Computed values

compound & symmetry & case & theory & remark & result & lab value \\
\hline
CsCl-type LiAu & Pm-3m & - & LDA & - & density of states within about 0.2 eV of the Fermi level 0.240 states/eV per atom & - \\
CoFe & C2/m & - & PBEsol & - & net moment 2.14 μB/atom & CoFe (Pm-3m): saturation moment per atom 2.4 μB (nearly complete atomic order) \\
bunsenite (nickelous oxide) & - & biaxially strained by +1.6% in the (110) plane, cell otherwise fixed & LDA & not the ground state & density of states within about 0.2 eV of the Fermi level 1.034 states/eV per atom; mean Fermi velocity 3.889 10⁵ m/s; largest spin moment on one atom 0.000 μB & unstrained NiO (Fm-3m): ordered moment 1.9 μB (for Ni) \\
O3-NaCrO2 & R-3m & on the lattice of NaNiO2 & PBEsol & - & net moment 0.75 μB/atom & - \\
ordered In$_{0.5}$Ga$_{0.5}$As$_{0.5}$Sb$_{0.5}$ & Pmm2 & biaxial ε$_{∥}$ = -1.2%, (100) plane & PBEsol & - & energy relative to the unstrained cell 2.839 meV/atom; mean in-plane stress, positive in tension -1.340 GPa & - \\
CuInP2Se6 & P-31c & +1.5% biaxial strain in the (0001) plane, other dimensions held & PBE+D3(BJ) & - & energy relative to the unstrained cell 3.742 meV/atom; mean in-plane stress, positive in tension 1.760 GPa & - \\
Ca5 O6 Zn1 & P-6m2 & biaxial ε$_{∥}$ = +1.5%, (0001) plane & PBE+D3 & - & hole mass (harmonic mean over directions) 3.329 m_e & - \\
F2 O5 Pb3 Tl2 & I4/mmm & - & HSE06 & - & calculated band gap 1.37 eV & - \\
Ag3Cu3N2 & P-4m2 & +1.5% uniaxial strain along [110] & HSE06+D3(BJ) & - & calculated band gap 1.30 eV & - \\
Ba1 Ge1 Pt1 & P2$_{1}$3 & - & PET-OMat-S (machine-learned potential) & - & energy of formation -0.85 eV/atom & - \\
Hf1 Mo1 S4 & Pm & - & PBE+D3(BJ) & - & mean distance from the Hf site to its 6 nearest neighbours 2.527 Å & - \\
Ga1 Ge2 Sb1 Te5 & P3m1 & biaxial ε$_{∥}$ = -2.4%, (0001) plane & RPBE & - & density of states within about 0.2 eV of the Fermi level 0.318 states/eV per atom & - \\
Mg1 Pb1 & Pmma & biaxial ε$_{∥}$ = -1.5%, (001) plane & EAM (force field) & doubtful: it relaxed to a cell whose proportions differ from the given one's by over 8% & lowest optical phonon at the zone centre (negative if imaginary) 37.97 cm⁻¹ & - \\
BiBr3 & P21/c & - & LDA & - & volume 33.5 Å³/atom & volume 33.01 Å³/atom (diffraction) \\
Ce1 La1 Ni1 O4 & I4mm & biaxial ε$_{∥}$ = +1.5%, (001) plane & PBE & doubtful & density of states within about 0.2 eV of the Fermi level 0.973 states/eV per atom; energy relative to the unstrained cell 3.550 meV/atom; mean in-plane stress, positive in tension 3.119 GPa & - \\
Pb1 Te2 Zn1 & P-6m2 & - & rev-vdW-DF2 & - & lattice constant a 4.347 Å; lattice constant c 18.38 Å; density 5.827 g/cm³; mean distance to the nearest neighbour 2.796 Å & - \\
C2 F1 Sc3 & P-3m1 & P-3m1 chemical order, 17% hetero-pairs & r2SCAN+rVV10 & - & density of states within about 0.4 eV of the Fermi level 0.476 states/eV per atom & - \\
rutile germanium(IV) oxide & - & biaxial ε$_{∥}$ = -3%, (001) plane & LAK & - & calculated smallest direct gap 2.760 eV & unstrained GeO2 (rutile, P42/mnm): band gap 4.68 eV (10 K, optical absorption) \\
Mg2 Y1 & P6$_{3}$/mmc & - & LDA & - & volume 24.3 Å³/atom & volume 25.65 Å³/atom (diffraction) \\
GaGe & P63mc & - & MS2 & doubtful & mean Fermi velocity 9.190 10⁵ m/s & - \\
Ga1 N2 Y1 & R-3m & - & MACE-MPA-0 (machine-learned potential) & - & elastic constant C11 244.2 GPa; elastic constant C12 135.4 GPa; elastic constant C13 78.01 GPa; elastic constant C33 275.2 GPa; elastic constant C44 48.46 GPa & - \\
NbCoNiAl & P4mm & - & PET-OMat-S (machine-learned potential) & without LO-TO splitting & top optical phonon 330 cm-1 & - \\
titanium trialuminide & Pm-3m & using the HfAl$_{3}$ cell parameters & LDA & - & density of states within about 0.2 eV of the Fermi level 0.632 states/eV per atom & - \\
BiVN2Br2 & Amm2 & - & r2SCAN+rVV10 & - & net moment 0.00 μB/atom & - \\